Calculated properties

Pb$_2$SSe [No. 129], neutral $\mathrm{S_{Se}}$ defect, 32-site supercell
functional: DFT (PBE)
theoretical maximum gap around the Fermi energy: 0.413 eV
theoretical energy gap between occupied and unoccupied states: 0.413 eV
experimental value: undoped PbS0.5Se0.5 (alloy, Fm-3m): band gap 0.33 eV (300 K)

Ga2TeSe [P63mc]
functional: HSE06@PBE
theoretical maximum gap around the Fermi energy: 1.097 eV
theoretical energy gap between occupied and unoccupied states: 1.097 eV
experimental value: GaTe0.5Se0.5 (alloy, monoclinic, C2/m): band gap 1.8 eV (nanostructure, photoluminescence)